First-principles data

Ta₃WC₄ (C2/m), (001) biaxial strain, ε = +1.5% | PET-OMAD-S (machine-learned potential) | V/N 11.0 A^3/atom
HfSi₃C₂Ge₂ (P3m1) | GGA-PBE | V/N 15.0 A^3/atom
In6GaPAs6 (Imm2) | GGA-PBE | V/N 28.3 A^3/atom
zirconium silicate (Cmmm), under 3 GPa pressure | rigid-ion Morse (force field) | V/N 10.4 A^3/atom; vs experiment: ZrSiO4 (I41/amd) at ambient pressure: volume = 10.97 Å³/atom (diffraction)
MgCdZnO₃ (P-3m1), 33% unlike-species pairs, P-3m1 ordering | GGA-PBEsol | V/N 10.7 A^3/atom
W₂Mo₂S₃Se₅ (P3m1), (0001) biaxial strain, ε = +0.75% | PET-OMat-S+D3(BJ) (machine-learned potential) | V/N 19.1 A^3/atom
fluorite-type CoSi2 (Fm-3m), -1.5% biaxial strain in the (111) plane | PET-OMAD-S (machine-learned potential) | V/N 12.3 A^3/atom; vs experiment: unstrained CoSi2 (Fm-3m): volume = 12.87 Å³/atom (diffraction)
LiSbZr2O6 (P4/mmm) | MACE-MPA-0 (machine-learned potential) | V/N 14.3 A^3/atom
Nb₇Co₆ (R-3m) | PET-OMat-S (machine-learned potential) | V/N 14.5 A^3/atom
Mo₄S₅Se₃ (P3m1), (0001) biaxial strain, ε = +2% | r2SCAN+D3(BJ) | V/N 19.4 A^3/atom
CaZn₂P₂ (P-3m1), (11-20) biaxial strain, ε = +0.75% | PBE+D3 | V/N 19.0 A^3/atom; vs experiment: unstrained CaZn2P2 (P-3m1): volume = 19.31 Å³/atom (diffraction)
SnSc₂S₂Te₂ (I-4m2) | PET-MAD-S 1.6 (machine-learned potential) | V/N 26.4 A^3/atom
chalcopyrite copper aluminum diselenide (I-42d) | CHGNet 0.3.0 (machine-learned potential) | V/N 22.3 A^3/atom; vs experiment: volume = 21.54 Å³/atom (diffraction)
Ta₂Al₃C₄ (P6₃/mmc), under 7.5 GPa pressure | r2SCAN meta-GGA | V/N 10.8 A^3/atom
BiSbTe₃ (C2) | GGA-PBEsol | V/N 32.1 A^3/atom
cobalt aluminide (P2₁3) | r2SCAN meta-GGA | V/N 11.9 A^3/atom
tantalum pentoxide (Cmmm) | PET-OMAD-S (machine-learned potential) | V/N 13.8 A^3/atom; vs experiment: Ta2O5 (Pmmm): volume = 12.73 Å³/atom (diffraction)
GaAlP₂ (R3m) | GFN1-xTB (tight binding) | V/N 21.9 A^3/atom
W3Ni2Al4 (C222), at 2.5 GPa | GGA-PBEsol | V/N 13.9 A^3/atom
3C-SiC (F-43m), -1% uniaxial strain along [001] | MEAM (force field) | V/N 10.3 A^3/atom; vs experiment: unstrained SiC (F-43m): volume = 10.35 Å³/atom (diffraction)
CsYHgSe₃ (Cmcm), (001) biaxial strain, ε = -1% | PET-OMat-S (machine-learned potential) | V/N 32.3 A^3/atom; vs experiment: unstrained CsYHgSe3 (Cmcm): volume = 30.65 Å³/atom (153 K, diffraction)
rock-salt TiC (Fm-3m), at 2.5 GPa | rSCAN | V/N 10.0 A^3/atom; vs experiment: TiC (Fm-3m) at ambient pressure: volume = 10.13 Å³/atom (diffraction)
zinc-blende SiGe | GFN1-xTB (tight binding) | V/N 23.1 A^3/atom
HfPtS₂Se₂ (P2/m) | PBE+D3(BJ) | V/N 21.4 A^3/atom